Calculations on Zr$_{4}$NiCu (space group Cmmm) with MACE-MPA-0 (machine-learned potential) yield an arithmetic mean of the Voigt and Reuss shear moduli of 41.70 GPa, an E$_{VRH}$ of 111.7 GPa, a ν (Hill average) of 0.339, an aggregate compressional wave velocity V$_{P}$ of 4.932 km/s, a v$_{t}$ (polycrystal) of 2.433 km/s and a Debye temperature from elastic wave velocities of 304.0 K. With HSE12, we obtain for Pd8Al (space group I4/mmm) a DOS within ~0.2 eV of E$_{F}$ of 0.585 states/eV per atom. Calculations on MgCd2S3 (space group P3m1) (-1% biaxial strain in the (0001) plane) with GGA-PBEsol yield a static dielectric constant κ of 8. Calculations on Hf$_{4}$Sn$_{2}$Bi$_{3}$Sb$_{3}$ (space group Fmm2) with HSE yield an average volume per atom of 25 Å^3/atom. Calculations on SrCaAu2 (space group Fm-3m) with HSE yield a lowest ω$_{opt}$(Γ) (< 0 if imaginary) of 41.75 1/cm. Calculations on wurtzite zinc monoxide (strained +1.5% in shear between [1-100] and [11-20]) with HSE (remark: without LO-TO splitting) yield an ω$_{max}$(Γ) of 549 1/cm. Measurements on ZnO (P63mc) find a highest zone-centre phonon of 552 cm⁻¹ (the silent B1 mode, at 10 K, by inelastic neutron scattering, on a single crystal). Calculations on SrBeAsH (space group P3m1) with GGA-PBEsol yield a direction-averaged hole mass m$_{h}$ (harmonic mean) of 0.749 mₑ, an arithmetic mean of the Voigt and Reuss shear moduli of 52.39 GPa, an E$_{VRH}$ of 123.3 GPa, an elastic stiffness constant C$_{11}$ of 155.0 GPa and an elastic stiffness constant C$_{12}$ of 31.92 GPa. With HSE, we obtain for Cu$_{6}$InGa (space group P-6m2) (remark: doubtful: it includes the strain energy of another functional's geometry) an E$_{form}$ of -0.1 eV/atom.